Simulation summary

## NbAl3 (I4/mmm), (211) surface, outer planes as cut: Al/Al/Nb/Al at depths of 0.0/0.4/0.8/1.3 Å, axes: 3.8 × 3.8 × 8.6 Å
optB88-vdW//rev-vdW-DF2 results
remark: not checked against measurements
surface energy (at mid-range chemical potentials): 2.13 J/m²

## m-hafnia, Si_{Hf}-Si_{Hf} pair, charge 0, C1 symmetry, local vibrational mode: the highest of 2, mainly a stretch of O-Si
DFT (r2SCAN) results
remark: its lab check passed, but had no case like this
harmonic wavenumber: 938 cm-1
harmonic wavenumber (³⁰Si in place of ²⁸Si at both of the defect's Si): 934 cm-1
harmonic wavenumber (¹⁸O in place of ¹⁶O at an O 1.65 Å from the defect's Si): 900 cm-1

## the gas-phase dissociative ionization e⁻ + IrI(CO)2 → Ir(CO)2⁺ + I + 2 e⁻
r2SCAN-D4//ωB97X-D3(BJ) results
remark: not checked against measurements; a ground state's spin is unsure
thermochemical threshold energy at 0 K: 11.54 eV

## Cu (111), bare, reaction AlEt3 → C6H14Al* + H* (by C-H scission; AlEt3 = triethylaluminium), 0.88 nm² slab cell, gas phase at 10 Pa
transition-state theory on optB88-vdW//r2SCAN+rVV10 results
remark: r2SCAN+rVV10 missed its lab check on sticking probabilities; assumes that the H is carried off; crowded by its periodic images
log10 of the net rate per site in s⁻¹, ignoring competing reactions (150 °C): 2.5
log10 of the net rate per site in s⁻¹, ignoring competing reactions (250 °C): 1.8
log10 of the net rate per site in s⁻¹, ignoring competing reactions (350 °C): 1.4
log10 of the net rate per site in s⁻¹, ignoring competing reactions (450 °C): 1.1

## the reaction Ta(CH3)2* → Ta(CH3)* + CH3* on Si-terminated TaSi2(10-12)
rev-vdW-DF2 results
remark: this method puts whole depositions too far uphill
reaction energy (each species adsorbed separately): -0.49 eV

## amorphous indium gallium zinc oxide with an atomic ratio of In:Ga:Zn = 1:1:4, In atom (bonded to 5 O at 2.08 to 2.23 Å), no defects, quench #1
r2SCAN with semicore states results
remark: such values missed their lab check, which had only other elements; a learned potential made the glass
quadrupole coupling C_Q of ¹¹⁵In: 193 MHz

## silicon, Cu_{Si} defect, spin-polarized, total moment 0 μB at charge state -1 and 1 μB at charge state -2
DD-r2SCAN + one-dimensional multiphonon theory with HSE06 coupling results
remark: the spin is unsure; such values missed their lab check badly, and real capture can be far faster
direct multiphonon capture cross-section at 300 K (electron capture at charge -1): 1.9e-17 cm²

## H2O* → OH* + H* on Al/Sc-terminated Al3Sc(111)
harmonic transition-state theory on optB88-vdW//rev-vdW-DF2 results
remark: the same calculation in rev-vdW-DF2 missed its lab check on barriers
log10 of the forward rate constant in s⁻¹ (200 °C): 6.8
log10 of the forward rate constant in s⁻¹ (300 °C): 7.7
log10 of the forward rate constant in s⁻¹ (400 °C): 8.4
log10 of the backward rate constant in s⁻¹ (300 °C, per site at unit coverages): -2.7
log10 of the reaction probability per collision from the gas (300 °C): -0.7

## ZnInGaO4 (R3m), Sc on In's site, ordered model, neutral, averaged over directions
HSE06 (partly with r2SCAN force constants) + T-matrix and Boltzmann transport results
remark: the same calculation in r2SCAN missed its lab check; the real, disordered material conducts heat much less well
lattice thermal conductivity at 300 K (1e17 defects/cm³): 25.4 W/(m K)
lattice thermal conductivity at 300 K (1e18 defects/cm³): 25.4 W/(m K)
lattice thermal conductivity at 300 K (1e19 defects/cm³): 25.2 W/(m K)
lattice thermal conductivity at 300 K (1e20 defects/cm³): 24.1 W/(m K)
lattice thermal conductivity at 300 K (1e21 defects/cm³): 18.6 W/(m K)

## amorphous In-Ga oxide (In:Ga = 3:1), O atom (bonded to 2 In and 1 Ga; 3.54 Å from the defect) at an O vacancy (charge 0; the missing O was bonded to 1 In and 2 Ga; nearest metals Ga at 2.0 Å, In at 2.0 Å, Ga at 2.7 Å, Ga at 3.2 Å and In at 3.5 Å)
LAK on r2SCAN geometries results
remark: such values missed their lab check; a learned potential made the glass
quadrupole coupling C_Q of ¹⁷O: 4.98 MHz

## palladium trifluoride (R-3c)
optB88-vdW//rev-vdW-DF2 results
remark: open d shells are described poorly without a U; only collinear orders in a small cell were searched
net magnetic moment per formula unit: 0.73 μB
largest atomic moment: 0.51 μB
measured: PdF3 (R-3): ordered moment = 1.75 μB (powder, for Pd, neutron diffraction)

## attack of H2O2 on the oxidized germanium nitride surface model Ge(OH)3-NH2 in water that cleaves Ge–N and leaves O–O intact, associative attack at 1 molar etchant, with 3 more water molecules included explicitly
LC-ωPBE-D3(BJ)/SMD//B3LYP-D4 results
remark: this method missed its lab check
Gibbs energy of the reactant complex relative to the separated reactants (25 °C): 14.9 kJ/mol
Gibbs energy of the first transition state relative to the separated reactants (Ge-O forms and 2 H transfers, 25 °C): 48.8 kJ/mol
Gibbs energy of the first intermediate relative to the separated reactants (adduct, 25 °C): -9.9 kJ/mol
Gibbs energy of the second transition state relative to the separated reactants (Ge-O forms, 25 °C): 29.2 kJ/mol
Gibbs energy of the second intermediate relative to the separated reactants (adduct, 25 °C): 21.2 kJ/mol
Gibbs energy of the third transition state relative to the separated reactants (3 H transfers, 25 °C): 38.8 kJ/mol